First-principles data

| formula | space group | system | functional | V/N [Å³ per atom] | measured |
|---|---|---|---|---|---|
| CrV7 | I4/mmm, tetragonal | +3% equibiaxial strain in (001) | DFT-LDA | 12.6 | - |
| orthorhombic Sb2Se3 | Pnma, orthorhombic | -3% equibiaxial strain in (100) | PET-OMat-S+D3(BJ) (machine-learned potential) | 25.7 | unstrained Sb2Se3 (Pnma): volume = 26.92 Å³/atom (diffraction) |